Simulation summary

monoclinic Sr4MnFeN4 (strontium manganese iron nitride) [Cm]; r2SCAN meta-GGA; computed band-gap energy: 0.84 eV
monoclinic Ra3Ba5Pb4 intermetallic [Pm]; HSE06 hybrid DFT; computed band-gap energy: 0.24 eV
triclinic N2IO6Br [P1]; HSE06 hybrid DFT; computed band-gap energy: 2.85 eV
orthorhombic MgCrSiO4 [Imma]; r²SCAN+rVV10; computed band-gap energy: 1.21 eV
monoclinic NeV2S4 [C2/m]; r2SCAN meta-GGA; computed band-gap energy: 0.10 eV
orthorhombic MnCrTe2I [Pnma]; r²SCAN+rVV10; computed band-gap energy: 0.26 eV
monoclinic LaNBr [C2/m]; r²SCAN+rVV10; computed band-gap energy: 0.76 eV
trigonal K2SiF6 [P-3m1]; an optimally tuned hybrid; computed band-gap energy: 13.50 eV; vs experimental value: K2SiF6 (Fm-3m): optical gap 9.6 eV (powder, 7.3 K, exciton peak in synchrotron VUV luminescence excitation spectrum)
LaWN3 [C2/m]; HSE06 hybrid DFT; computed band-gap energy: 2.82 eV; vs experimental value: LaWN3 (R3c): band gap 1.2 eV (powder)
monoclinic Mn3Br5 (manganese bromide) [Pm]; r²SCAN+U; computed band-gap energy: 2.01 eV
cubic CsCuH2 (cesium copper hydride) [Fd-3m]; r2SCAN meta-GGA; computed band-gap energy: 2.07 eV
monoclinic Hg2HfF6 (mercury hafnium fluoride) [C2/m]; HSE06 hybrid DFT; computed band-gap energy: 4.15 eV
monoclinic Lu2O3; DD-r²SCANH with spin-orbit coupling; computed band-gap energy: 6.72 eV; vs experimental value: Lu2O3 (Ia-3): band gap 5.5 eV (optical edge)
Mn3Fe2Se6 [P-3m1]; HSE06 hybrid DFT; computed band-gap energy: 0.63 eV
monoclinic KCo2F6 (potassium cobalt fluoride) [Cm]; r²SCAN+U; computed band-gap energy: 0.58 eV
tetragonal TiV intermetallic [P4/nmm]; DFT (PBE); computed band-gap energy: 0.00 eV
rhombohedral Ca3Mg3Sb4 (calcium magnesium antimonide) [R3m]; HSE06 hybrid DFT; computed band-gap energy: 0.89 eV
monoclinic TlLaHf2S6 (thallium lanthanum hafnium sulfide) [P2_1/m]; HSE06 hybrid DFT; computed band-gap energy: 1.32 eV
monoclinic K2AgBS3 [C2/c]; r²SCAN+rVV10; computed band-gap energy: 1.86 eV
LiAl2NbO6 [R3]; r²SCANh; computed band-gap energy: 5.12 eV
tetragonal Na2InAlS4 (sodium indium aluminum sulfide) [I-4]; r²SCAN+rVV10; computed band-gap energy: 3.21 eV
orthorhombic La2HgZrO6 (lanthanum mercury zirconium oxide) [Pnnm]; HSE06 hybrid DFT; computed band-gap energy: 4.05 eV
NaMgAs [Pnma]; HSEsol; computed band-gap energy: 1.80 eV
Eu2Pd5AuH [Pmmm]; r2SCAN meta-GGA; computed band-gap energy: 0.00 eV